First-principles data

Calculations on LiBaAs [P-6m2] (+2.4% biaxial strain in the (0001) plane) with r²SCAN (remark: doubtful; without LO-TO splitting) yield a top zone-centre optical mode of 404 cm-1.

With TPSS, we obtain for rock-salt sodium hydride (-1.2% strain applied along the [001] axis) (remark: doubtful) a hole effective mass mh* harmonically averaged over directions of 1.512 m0.

Calculations on Na2Li2TeSe3 [P3m1] (pressurized to 1 GPa) with PBE (remark: doubtful: the gap is so narrow that the bands may be crossed or inverted) yield a calculated VBM–CBM gap of 0.0 eV.

With PBE, we obtain for ZnHfO3 [Cm] an average first-shell bond length around the Zn site of 2.368 Å.

With LDA, we obtain for Al2AsP [P-4m2] (+1.5% strain applied along the [001] axis) a volume of 21 A^3/atom.

With PBE, we obtain for aluminum phosphide [R-3m] (remark: without LO-TO splitting) a top zone-centre optical mode of 452 cm-1.

Calculations on InGa2AlO6 [Cm] (-1.6% biaxial strain in the (001) plane) with PBE yield an electron effective mass m* of 0.24 m0.

Calculations on Ta3NbO10 [Cm] with MACE-MPA-0 (machine-learned potential) yield a formation energy per atom of -3.0 eV atom⁻¹.

Calculations on InGaN2 [P3m1] with PBEsol (remark: without LO-TO splitting) yield a top zone-centre optical mode of 646 cm-1.

With r²SCAN, we obtain for ScGaAl2N4 [Cm] (-4.5% strain applied along the [010] axis) a volume of 11 A^3/atom.

Calculations on NaCrTe2 [R-3m] with PBE yield a total magnetic moment per atom of 0.8 μ_B/atom. When NaCrTe2 (P-3m1) is measured, the saturation moment per atom is 0.65 μB (single crystal, in a saturating field, 2 K, SQUID magnetometry).

With PBE+D3(BJ), we obtain for 1T-TaSe2 [P-3m1] (-4.5% biaxial strain in the (0001) plane, other dimensions held) a calculated VBM–CBM gap of 0.0 eV. In the lab, unstrained TaSe2 (2H, P63/mmc) shows a band gap of 0 eV (a metal, no gap).

With HSE06@PBE, we obtain for InAl3N4 [Cm] (+1% strain applied along the [001] axis) a calculated minimum direct band gap of 3.434 eV.

Calculations on Ni2In-type Mn2Sn (-1% strain applied along the [1-100] axis) with PBE yield a cell length a of 4.468 Å, a unit-cell parameter c of 5.475 Å, a density of 7.957 g cm⁻³, an average nearest-neighbour interatomic distance of 2.637 Å, a shortest Mn nearest-neighbour distance of 2.586 Å and a longest center-to-vertex distance in the Mn coordination polyhedron of 2.946 Å. As measured, unstrained Mn2Sn (C7, P63/mmc) has a = 4.404, c = 5.529 Å.

Calculations on WSiC2 [P-4m2] with PBE yield a lowest ω_opt(Γ) (< 0 if imaginary) of 191.6 cm-1.

Calculations on Cd2SeTe [R3m] (-1.5% biaxial strain in the (0001) plane) with vdW-DF2 yield a calculated VBM–CBM gap of 0.0 eV.

Calculations on MgAlPO5 [P21/c] (+3.38% shear strain between [010] and [001]) with PBEsol yield a lowest ω_opt(Γ) (< 0 if imaginary) of 81.20 cm-1.

Calculations on InBAsSb [Pmm2] with r²SCAN yield a volume of 23 A^3/atom.

Calculations on Ti2CoAl3 [P4mm] (pressurized to 5 GPa) with PBEsol yield a volume of 14 A^3/atom.

With PBEsol, we obtain for a 2D sheet of CuBi2S4 a density of electronic states g(E) within roughly 0.2 eV on either side of the Fermi level of 0.551 states/eV per atom.

Calculations on In7GaP4As4 [Pmm2] ((001) biaxial strain, ε = +1.6%) with PET-MAD-S 1.6 (machine-learned potential) yield a volume of 27 A^3/atom.

Calculations on BST50 [P4/mmm] (-0.5% strain applied along the [001] axis) with PBE yield a volume of 13 A^3/atom.

With PET-MAD-S 1.6 (machine-learned potential), we obtain for SrNi2As2 [I4/mmm] (+1% biaxial strain in the (001) plane) a lowest ω_opt(Γ) (< 0 if imaginary) of -43.19 cm-1.

Calculations on HfTi3O8 [Cmmm] with PBEsol+U yield a calculated minimum direct band gap of 2.338 eV.

Calculations on NbWMoS6 [Cm] ((100) biaxial strain, ε = -1%) with PBE+D3(BJ) yield a cell length a of 11.89 Å, a b-axis length of 3.179 Å, a unit-cell parameter c of 9.375 Å, a density of 6.033 g cm⁻³, an average nearest-neighbour interatomic distance of 2.406 Å and a shortest W nearest-neighbour distance of 2.392 Å.

Calculations on ZrSi2O6 [C2] with rSCAN yield a calculated VBM–CBM gap of 5.8 eV.

Calculations on a sheet of Mo2SeTe3 (+1% uniaxial strain along a shortest lattice vector, other dimensions held) with HSE06 (remark: doubtful) yield a VBM depth below vacuum of 5.5 eV.

With PBE, we obtain for RhPtAl2 [P4/mmm] a volume of 14 A^3/atom.

With SevenNet-0 (machine-learned potential), we obtain for YAlTaNbO8 [P2] (-1% strain applied along the [010] axis) a volume of 12 A^3/atom.

With LDA, we obtain for ZrVSe4 [Pc] a calculated VBM–CBM gap of 0.0 eV.

With PET-MAD-S 1.6 (machine-learned potential), we obtain for CdVBiO6 [P-1] a lowest ω_opt(Γ) (< 0 if imaginary) of 67.16 cm-1.

With SCAN, we obtain for SrAl2TiO6 [I-42m] a formation energy per atom of -3.2 eV atom⁻¹.